First-principles data

Al2Ir [P4/mmm] by PW91 => density of states within about 0.4 eV of the Fermi level 0.321 states/eV per atom
Zn2LaCAs [P4mm, tetragonal] by PBE => volume 19.4 Å³/atom
2H-WS2 [P6_3/mmc, hexagonal], 2D sheet, N = 2 layers by PBE0@PBE => calculated smallest direct gap 3.014 eV; vs experiment: bulk WS2 (P63/mmc): smallest direct gap 2.0 eV (300 K, A exciton transition energy, exciton binding not added)
2H-SiC, (11-20)-oriented surface, H-terminated 7.7 Å slab by HSE06@PBE => ionization energy 5.78 eV
CoNi3B2 [Fmm2, orthorhombic], (110)-oriented surface, film thickness 5.4 Å by PBE => surface energy 2.40 J/m2
fluorite-type AuGa2, (111)-oriented surface, film thickness 3.6 Å by PBE+D3(BJ) (remark: doubtful: it includes the strain energy of another functional's geometry) => surface energy 0.89 J/m2
TiO2, (101)-oriented slab, roughly 10 Å in thickness, outermost O sites occupied by S by PBEsol => electron affinity 5.68 eV
hexagonal close-packed Ir by PET-OMat-S (machine-learned potential) => volume 14.6 Å³/atom; vs experiment: Ir (Fm-3m): volume 14.15 Å³/atom (diffraction)
PdPtS2 [Pmm2], (110) surface, 12.1 Å film by PBEsol => electron affinity 5.19 eV
HfMoSe4 [P-3m1, trigonal], Se-site Sb (site 2 of 4), dopant: Sb, 12.5% by PBE+D3(BJ) => lattice constant a 3.409 Å, lattice constant c 26.18 Å, mean distance from the doped site to its 3 nearest neighbours 3.068 Å, change in volume per atom 0.472 %
CdCl2 [R-3m, rhombohedral], 2D sheet, N = 2 layers by rev-vdW-DF2 => electron affinity 4.50 eV
chalcopyrite BeSiAs2 [I-42d, tetragonal], As-site Se, substituted fraction x = 1/16 by r²SCAN+D4 (remark: doubtful) => net spin moment of the cell 0.333 μB, largest spin moment on one atom 0.028 μB
Ti4CS [I-4m2, tetragonal], (100)-oriented surface, film thickness 8.9 Å by RPBE => work function 2.93 eV
Ga4Sb3Bi [Pmm2, orthorhombic] by PET-MAD-S 1.6 (machine-learned potential) => formation energy -0.18 eV/atom
NiAl2 [Immm, orthorhombic], (001)-oriented surface, film thickness 8.0 Å by r2SCAN (remark: doubtful: it includes the strain energy of another functional's geometry) => surface energy 1.77 J/m2
Ag3Au2CuSn6 [R-3] by PBEsol => density of states within about 0.4 eV of the Fermi level 0.360 states/eV per atom